Calculated properties

Compound, Symmetry, Case, Functional, Volume [Å³/atom], experiment
PtS₂F₂, No. 12, P = 4.5 GPa, optB88-vdW, 16.8, -
MnNi₅Al₄, No. 123, -, MACE-MPA-0 (machine-learned potential), 12.1, -
MgMn3Hg2Te6, C2, -, HSE, 33.7, -
ordered Hf₀.₅Ti₀.₅Ga₂Al₃, No. 121, -, r²SCAN, 17.2, -
Ca₂HgSn, No. 225, -, WC, 26.6, -
CuAlS₂ (copper aluminum disulfide), No. 166, -, GGA-PBEsol, 18.2, CuAlS2 (I-42d): volume = 18.38 Å³/atom (diffraction)
CaIn₂Se₄, No. 111, -, r²SCAN, 32.4, -
Ba₆SnO₈, No. 225, -, PET-MAD-S 1.6 (machine-learned potential), 20.8, -
YRh2Zn3, P6/mmm, -, PET-OMAD-S (machine-learned potential), 16.1, -
Cs2SiF6, Fm-3m, +1% biaxial strain in the (111) plane, PET-OMat-S (machine-learned potential), 20.8, unstrained Cs2SiF6 (Fm-3m): volume = 19.52 Å³/atom (diffraction)
CdSn3Se4, R-3m, R3m order with 12% unlike pairs, MACE-MPA-0 (machine-learned potential), 26.6, -
HfZr₂N₂, No. 71, -, r²SCAN, 14.4, -
Hf₃Zr₂TiPd₆, No. 35, -, GGA-PBEsol, 17.5, -
TaW2Mo5, P4/mmm, -, EAM (force field), 16.0, -
C₁₀H₁₄O₄Pt, No. 2, -2.4% (001) biaxial strain, r2SCAN+D3(BJ), 8.8, "unstrained C10H14O4Pt (P-1): volume = 9.54 Å³/atom (200 K, diffraction)"
W3Se4STe, Cm, at 4 GPa, LDA, 19.0, -